DFT results

Within r2SCAN, La3LuSe6 (space group Pnnm) is found to have a cell volume per atom of 27.4 Å³/atom. Experiment gives it a volume of 26.68 Å³/atom (193 K, diffraction).
Within r2SCAN, Cu1 Pt1 S2 (space group C2/m, No. 12) is found to have a bulk modulus B of 69 GPa.
Within r2SCAN+U+rVV10, the spinel cobalt manganite (211) surface (remark: may be polar) is found to have a surface energy σ of 1.59 J/m^2.
Sc2Rh3Ga (space group P-3m1) was studied in r2SCAN, from the Fermi surface, where its ⟨ωp⟩ equals 2.02 eV.